Computed values

compound	symmetry	method	result	observed
alpha-NiS	-	HSEsol	computed band gap 0.00 eV	band gap = 0.15 eV (hexagonal NiAs-type, low-temperature phase, single crystal, optical reflectivity)
CsAu3Te2	P-3m1	PET-OMat-S (machine-learned potential)	bulk modulus 6 GPa	-